Calculated properties

crystal  symmetry  system  method  remark  result  experiment
orthorhombic Ba2HgSbBi  Cmc2_1, no. 36  Se-for-Sb substitution (SeSb), site fraction 1/6  r2SCAN+rVV10  doubtful: it includes the strain energy of another functional's geometry  substitutional energy -1.61 eV  -
orthorhombic TaTe5  Cmcm, no. 63  -  rVV10  -  DOS near EF (about ±0.4 eV) 0.524 states/eV per atom  -
tetragonal AgHg2BSe4 (100)  I-4, no. 82  14.4 Å thin film  HSE12  -  calculated smallest valence-to-conduction band gap at the same k-point 1.338 eV  -
tetragonal Co2PtNiAl2  P4mm, no. 99  -  PBEsol  -  bulk modulus K 205 GPa  -
Ba2Ag4Ga3Al  C222  Cu substituting for Ag (site 1 of 3), 1 in 12  PET-OMat-S (machine-learned potential)  -  substitutional energy 0.21 eV  -
monoclinic Pd2Ag5  C2/c, no. 15  -  PET-OMat-S (machine-learned potential)  -  bulk modulus K 106 GPa  -
orthorhombic CaPtSi  Pnma, no. 62  -  r²SCAN  -  mean atomic volume 18.6 Å^3/atom  -
Ba3Au  R-3m  (11-20) surface, 6.9 Å film  MVS  -  vacuum work function 2.34 eV  -
HfZrTaS6  Cm  sheet, 1 layer  TASK  -  DOS near EF (about ±0.2 eV) 0.293 states/eV per atom  -
trigonal Ga3AlTeSe3  P3m1, no. 156  Sb-for-Te substitution (SbTe) (next to 3 Al), site fraction 1/6  mBEEF  doubtful  calculated widest gap in the density of states around EF 0.537 eV  -
Cs2PdS2  Immm  (010) surface, 18.4 Å film  mTASK  -  calculated band gap Eg 1.30 eV  -
monoclinic CrTi2Te4 (110)  C2/m, no. 12  10.8 Å thin film  PBEsol  -  net magnetization 0.51 Bohr magnetons per atom  -
MnAu2Zn  Fm-3m  (110) surface, 4.4 Å film  WC  doubtful: it includes the strain energy of another functional's geometry  surface energy σ 1.14 J/m2  -
tetragonal ScHfIr2  P4/mmm, no. 123  -  PBEsol  doubtful  DOS near EF (about ±0.4 eV) 0.493 states/eV per atom  -
orthorhombic NaIO3 (100)  Pnma, no. 62  12.8 Å thin film  PBEsol  -  IP 7.09 eV  -
hexagonal MoNiCu (11-20)  P-6m2, no. 187  4.1 Å thin film  PBEsol  -  DOS near EF (about ±0.2 eV) 1.325 states/eV per atom  -
rhombohedral Ta2V3Mo  R-3m, no. 166  -  RPA@r2SCAN  -  ΔHf -0.15 eV/atom  -
trigonal Sr2YS3  P-3m1, no. 164  neutral S vacancy defect (VS) (next to 6 Sr), supercell of 24 atoms  r2SCAN+SOC  -  DOS near EF (about ±0.4 eV) 0.288 states/eV per atom  -
Ag3AuSe2  R32  (10-10) surface, 8.4 Å film  r²SCAN  -  calculated band gap Eg 0.70 eV  bulk Ag3AuSe2 (I4132): band gap 0.9 eV (powder, diffuse reflectance)
triclinic TiVO3  P1, no. 1  Zr-for-Ti substitution (Zr(Ti)) (site 3 of 4), site fraction 1/8  PBEsol  not the ground state; doubtful  DOS near EF (about ±0.4 eV) 0.499 states/eV per atom; spin polarization near the Fermi level 14.62 %; net magnetic moment of the simulation cell (spin only) 8.543 μB; largest local spin magnetic moment μ_spin 1.324 μB  -
cubic Ir2NiGa  Fm-3m, no. 225  Mn-for-Ir substitution (MnIr), site fraction 1/16  PBEsol  -  DOS near EF (about ±0.4 eV) 0.973 states/eV per atom; spin polarization near the Fermi level -12.23 %; net magnetic moment of the simulation cell (spin only) 12.78 μB; largest local spin magnetic moment μ_spin 3.141 μB  -
MgMnF4  C2/c  (010) surface, 10.8 Å film  r2SCAN+rVV10  -  largest local spin magnetic moment μ_spin 4.412 μB  -
cubic spinel CdIn2O4  -  Cu-for-In substitution (CuIn), site fraction 1/8  r²SCAN  -  substitutional energy 3.58 eV  -
CdZn3S2Se2  R3m  Bi substituting for Zn (next to 4 S), 1 in 12  PBEsol  doubtful: the moment doesn't fit the electron count, so bands are partly filled on this k-mesh  net magnetic moment of the simulation cell (spin only) 0.704 μB; largest local spin magnetic moment μ_spin 0.191 μB  -
trigonal Ca2MnI6  P-31m, no. 162  two-dimensional crystal, number of layers: 1  r2SCAN+rVV10  -  largest local spin magnetic moment μ_spin 4.656 μB  -
rhombohedral SrSnF6  R-3, no. 148  Al-for-Sn substitution (AlSn), site fraction 1/4  PBEsol  -  net magnetic moment of the simulation cell (spin only) 1 μB; largest local spin magnetic moment μ_spin 0.157 μB  -
monoclinic FeCo2NiB4  Pm, no. 6  C-for-B substitution (CB) (site 3 of 4), site fraction 1/16  HSE06  -  DOS near EF (about ±0.4 eV) 0.141 states/eV per atom  -
tetragonal Co2CuAl4  I4/mmm, no. 139  -  EAM (force field)  without LO-TO splitting  top zone-centre optical mode 292 cm-1  -
AgPtAu2Al4  P21  -  HSE06  doubtful: the cell and its end members may not have kept one structure  formation energy referenced to the P-1 phases of AgAuAl2 and PtAuAl2 -3.903 meV per atom  -
monoclinic SrVP2O8  C2/m, no. 12  neutral O vacancy defect (Va(O)) (site 3 of 3), 48-atom cell, chemical potentials of the pure elements  r²SCAN  -  defect formation energy 4.71 eV  -
trigonal Ca6Pd2Ge  P31m, no. 157  Pt-for-Pd substitution (PtPd), site fraction 1/6  HSE06  -  DOS near EF (about ±0.4 eV) 0.462 states/eV per atom  -
cubic NaTl2AlF6  Fm-3m, no. 225  Zn-for-Tl substitution (ZnTl), site fraction 1/8  LDA  -  net magnetic moment of the simulation cell (spin only) 1 μB; largest local spin magnetic moment μ_spin 0.610 μB  -